First-principles data

| crystal | symmetry | case | method | remark | result | observed |
|---|---|---|---|---|---|---|
| rock-salt yttrium monoarsenide | - | - | DFT (PBEsol) | - | phonon-limited resistivity at 300 K along the best direction 20.77 μΩ cm; ratio of the highest to the lowest resistivity by direction 1.00; phonon-limited resistivity at 77 K by Ziman's formula 2.60 μΩ cm; rise of the phonon-limited resistivity with temperature at 300 K 0.37 % per K; Drude lifetime of the electrons at 300 K 36.2 fs; plasma energy in PBEsol 2.55 eV | - |
| monoclinic actinium magnesium zirconium oxide Ac2MgZrO6 | P21/c | - | DFT (PBEsol) | - | static permittivity 41.3 | - |
| IrI2Cl | C2/m | - | r2SCAN+rVV10 | - | density 6.68 g/cm³; energy above competing phases 18 meV/atom; cohesive energy 3.32 eV/atom | - |
| orthorhombic TiPN3 | Amm2 | temperature: 300 | Boltzmann equation in PET-MAD, on a structure that the potential relaxed and DFT didn't | - | mean lattice thermal conductivity at 300 K by the Boltzmann equation in a learned potential 23.36 W/(m K); lattice thermal conductivity in its best direction at 300 K by the Boltzmann equation in a learned potential 32.42 W/(m K); lattice thermal conductivity in its worst direction at 300 K by the Boltzmann equation in a learned potential 13.75 W/(m K); ratio of the best direction's lattice thermal conductivity to the worst's at 300 K by the Boltzmann equation in a learned potential 2.36; mean lattice thermal conductivity with one isotope of each element at 300 K by the Boltzmann equation in a learned potential 23.56 W/(m K); mean width of the phonons, as a share of their frequency, at 300 K by the Boltzmann equation in a learned potential 1.3 % | - |
| Y4NiCu3Si4 | P-6m2 | wavelength: 633, thickness: 10 | DFT (PBEsol) | - | least plasma energy over polarisations 1.68 eV; ratio of the second-greatest to the greatest of the three principal plasma energies 1; reflectance at 633 nm 56 %; plasmonic quality −ε1/ε2 at 633 nm 0.51; lightness L* 73; redness a* 8 | - |
| rhombohedral ScBr3 (scandium(III) bromide) | R-3 | - | r2SCAN+D4 | - | net moment 0.00 μB per atom | - |
| cubic strontium palladium arsenide SrPdAs | P213 | - | r2SCAN+rVV10 | - | net moment 0.00 μB per atom | - |
| hexagonal strontium gold arsenide SrAuAs | P63/mmc | - | r2SCAN meta-GGA | - | width of the hyperbolic range of photon energy 0.00 eV; chroma C* 5; lightness L* 74; redness a* -5; yellowness b* 2; share of sunlight that a flat surface absorbs 60 % | - |
| tetragonal sodium holmium nickel boride NaHo3Ni4B16 | I-4m2 | - | r2SCAN meta-GGA | - | resistivity at 300 K 39.5 μΩ cm | - |
| cubic ordered PtGa0.5Al1.5 | Pn-3m | - | r2SCAN+rVV10 | - | least plasma energy over polarisations 7.98 eV; share of sunlight that a flat surface absorbs 19 %; mean absorption of a small sphere in water from 400 to 700 nm 41.7 μm² per μm³ | - |
| kagome FeSn | P6/mmm | - | r2SCAN meta-GGA | - | density 7.89 g/cm³; energy above competing phases 69 meV/atom; cohesive energy 3.89 eV/atom; states at Fermi level 0.45 per eV per atom | - |
| InTaSe2 | P-6m2 | - | r2SCAN+rVV10 | - | volume 22.4 Å³ per atom | - |
| tetragonal CsAu4Cd4 intermetallic | P4/mmm | - | r2SCAN+rVV10 | - | net moment 0.00 μB per atom | - |
| cubic calcium gadolinium iron hydride CaGdFeH6 | F-43m | - | r2SCAN meta-GGA | the magnetic order is undecided | net moment 0.89 μB per atom | - |
| tetragonal ordered Na0.5Li0.5Ba2O | I422 | - | r2SCAN+rVV10 | - | energy of formation -1.40 eV per atom | - |
| rhombohedral ordered Na0.5Li0.5PbF3 | R3 | - | HSE06 hybrid DFT | - | calculated least direct gap 5.80 eV | - |
| monoclinic NaCuCO3 | P21/m | - | r2SCAN+rVV10 with independent particles and HSE06's gap, at long wavelengths | - | long-wave birefringence by independent particles 0.291; long-wave refractive index by independent particles 1.86 | - |
| tetragonal potassium fluoride KF2 | I4/mmm | - | r2SCAN+rVV10 | - | density 2.54 g/cm³; energy above competing phases 31 meV/atom; cohesive energy 2.96 eV/atom | - |
| NaAsS2 | C2/c | - | HSE06 hybrid DFT | - | calculated least direct gap 2.21 eV | NaAsS2 (P21/c): band gap 2.23 eV |
| rhombohedral bismuth manganese chromium telluride BiMnCrTe4 | R3m | - | HSE06 hybrid DFT | - | calculated band gap 0.00 eV | - |
| monoclinic AgPO3 (silver(I) metaphosphate) | P21/c | spin polarization neglected | r2SCAN+rVV10 | - | volume 14.0 Å³ per atom | AgPO3 (P21/c): volume 13.11 Å³/atom (diffraction) |
| trigonal ytterbium zinc phosphide YbZn2P2 | P-3m1 | - | HSE06 hybrid DFT | - | calculated least direct gap 1.44 eV | - |
| PtSnS | Pca21 | - | r2SCAN+rVV10 | - | hole mass in the heaviest direction 0.76 mₑ; holes' distance to the next band at their edge 0.73 eV; electrons' least distance to the next band, among the states near their edge 0.26 eV; holes' least distance to the next band, among the states near their edge 0.19 eV; mean mass of the heavier carrier 0.51 mₑ | - |
| NaPa3O8 | Pm-3m | - | r2SCAN+rVV10 | - | lowest optical vibration at Γ 114 cm⁻¹; highest vibration at Γ, with the longitudinal shift 674 cm⁻¹ | - |
| orthorhombic zirconium aluminum nitride Zr3AlN | Cmcm | - | r2SCAN meta-GGA | - | net moment 0.00 μB per atom | - |
| cubic magnesium palladium arsenide Mg5Pd4As3 | P-43m | - | r2SCAN, for the best-conducting or the mean polarisation | - | energy of the lowest plasmon for the best-conducting or the mean polarisation 2.63 eV | - |
| cubic actinium chromium oxide AcCrO3 | Pm-3m | - | r2SCAN+rVV10 | - | density-of-states mass of the electrons 3.85 mₑ; electron mass in the lightest direction 0.82 mₑ; electron mass in the heaviest direction 0.82 mₑ; electrons' distance to the next band at their edge 0.00 eV; density-of-states mass of the holes 15.48 mₑ; hole mass in the lightest direction 3.50 mₑ | - |
| hexagonal LiCdGa4 intermetallic | P-6m2 | - | r2SCAN meta-GGA | - | density 5.93 g/cm³; energy above competing phases 75 meV/atom; cohesive energy 2.43 eV/atom; states at Fermi level 0.25 per eV per atom | - |
| tetragonal calcium copper nitride CaCuN | P4/mmm | - | r2SCAN meta-GGA | - | volume 15.3 Å³ per atom | - |
| TlAg(CN)2 | P4/mmm | - | r2SCAN meta-GGA | - | density 4.82 g/cm³; energy above competing phases 348 meV/atom; cohesive energy 4.62 eV/atom | - |
| trigonal LiMg2SbTe | P3m1 | - | HSE06 hybrid DFT | - | calculated band gap 1.55 eV | - |
| orthorhombic potassium gold sulfide KAuS | Pmma | - | r2SCAN meta-GGA | - | energy of formation -0.84 eV per atom | - |